First-principles data

Q: What does WC give for HfZrO4 in P21/c (+3% biaxial strain in the (001) plane)?
A: The calculated lowest direct bandgap is 3.360 eV.

Q: What does PET-OMat-S (machine-learned potential) give for BiFeAl₂O₆ in R3 (remark: not the ground state)?
A: The lowest Γ-point phonon frequency excluding acoustic modes (imaginary reported as negative) is 127.7 cm-1.

Task: estimate the CHGNet 0.3.0 (machine-learned potential) result for CaGa$_2$P$_2$ in P6$_3$/mmc, hexagonal (biaxially strained by +1.6% in the (0001) plane).
Answer: lowest Γ-point phonon frequency excluding acoustic modes (imaginary reported as negative) 28.39 cm-1

Task: estimate the DFT (PBEsol) result for open-framework silicon (Si24) in Cmcm, orthorhombic (biaxially strained by -3% in the (100) plane).
Answer: longest Si bond length in the first coordination shell 2.359 Å and strain perpendicular to the (100) plane 1.870 %

Q: What does DFT (PBEsol) give for AgHgO in P4/mmm?
A: The formation enthalpy is -0.04 eV/atom.

Task: estimate the DFT (PBE) result for Hg$_3$Se$_2$Te in P6$_3$mc, hexagonal (at the lattice parameters of Cd$_3$Se$_2$Te).
Answer: calculated E$_{gap}$ 0.00 eV

Task: estimate the PET-MAD-S 1.6 (machine-learned potential) result for zinc blende gallium antimonide.
Answer: G$_{Hill}$ 28.52 GPa, aggregate Young's modulus Y (VRH) 71.58 GPa, elastic stiffness constant C$_{11}$ 74.36 GPa, elastic stiffness constant C$_{12}$ 35.78 GPa, elastic stiffness constant C$_{44}$ 37.07 GPa and VRH Poisson's ratio 0.255
In the lab, GaSb (F-43m) shows a shear modulus of 34.2 GPa (isotropic average of measured elastic constants), a Young's modulus of 88 GPa (zincblende, isotropic polycrystal average), a C11 of 88.38 GPa (zinc blende, 300 K), a C12 of 40.26 GPa (zincblende, 298 K), a C44 of 43 GPa and a Poisson's ratio of 0.3 (sphalerite).

Q: What does r2SCAN meta-GGA give for KAlSTe in Pmm2 (at 1.5 GPa)?
A: The cell parameter a is 3.841 Å, the b is 4.172 Å, the c is 7.700 Å, the density is 3.038 g/cm³, the nearest-neighbor distance averaged over all atoms is 2.556 Å and the distance from potassium to the closest atom in its first coordination shell is 3.016 Å.

Q: What does LAK give for CoV$_2$Se$_4$ in C2/m, monoclinic?
A: The electronic DOS in a window of about ±0.2 eV centered on the Fermi energy is 0.589 states/eV per atom.

Task: estimate the SevenNet-0 (machine-learned potential) result for CsTiSSe in Pmm2, orthorhombic.
Answer: average volume per atom 33.5 Å3/atom

Task: estimate the r2SCAN meta-GGA result for GdAuIn in P$\bar{6}$2m, hexagonal.
Answer: net magnetization 2.41 μ_B/atom

Q: What does DFT (PBEsol) give for AgCu5Sn2 in Pm?
A: The formation enthalpy is 0.00 eV/atom.

Task: estimate the DFT (PBE) result for bcc antimony.
Answer: bulk elastic modulus 60 GPa
In experiments on Sb (trigonal, R-3m), the bulk modulus is 38.7 GPa (single crystal, 298 K, Reuss value from single-crystal elastic constants).

Q: What does SevenNet-0 (machine-learned potential) give for K₂TiMoO₆ in Amm2?
A: The lowest Γ-point phonon frequency excluding acoustic modes (imaginary reported as negative) is 117.7 cm-1.

Task: estimate the DFT (PBEsol) result for Li2V2O3Te3 in R3 (on the lattice of Li2Nb2O3Te3).
Answer: net magnetization 0.35 μ_B/atom

Task: estimate the DFT (PBEsol) result for gadolinium oxyselenide (Gd$_2$O$_2$Se) in P$\bar{3}$m1, trigonal (+1.5% axial strain in the [0001] direction).
Answer: mean transverse strain ε$_{trans}$ -0.392 %

Q: What does Stillinger-Weber (force field) give for HgZn$_7$SeTe$_7$ in Pm, monoclinic (+1% axial strain in the [001] direction)?
A: The strain energy is 0.605 meV atom⁻¹ and the applied uniaxial stress (σ > 0 for tension) is 0.705 GPa.

Q: What does WC give for iron (Fe) in Im$\bar{3}$m, cubic?
A: The net magnetization is 2.07 μ_B/atom.
Experimentally, it has a saturation moment per atom of 2.2 μB (bulk).

Task: estimate the DFT (PBEsol) result for a nanosheet of BiSc$_3$Se$_3$Te$_3$ (remark: doubtful).
Answer: electron affinity 4.94 eV

Q: What does DFT (PBE) give for wurtzite indium arsenide?
A: The average volume per atom is 29.6 Å3/atom.
Measurements on InAs (F-43m) find a volume of 27.79 Å³/atom (diffraction).

Task: estimate the SevenNet-0 (machine-learned potential) result for tetragonal hafnia (biaxially strained by +1% in the (001) plane).
Answer: average volume per atom 11.5 Å3/atom
In the lab, unstrained HfO2 (P21/c) shows a volume of 11.53 Å³/atom (diffraction).

Q: What does DFT-LDA give for Hf$_2$SnSiO$_8$ in I$\bar{4}$m2, tetragonal (remark: doubtful: it includes the strain energy of another functional's geometry)?
A: The formation enthalpy is -3.08 eV/atom.

Q: What does HSE06@PBE give for Ga$_2$Al$_2$P$_3$As in Cm, monoclinic?
A: The calculated lowest direct bandgap is 1.984 eV.

Task: estimate the PBE+D3(BJ) result for ordered ZrS$_{1.5}$Se$_{0.5}$ in P3m1, trigonal.
Answer: lowest Γ-point phonon frequency excluding acoustic modes (imaginary reported as negative) 32.26 cm-1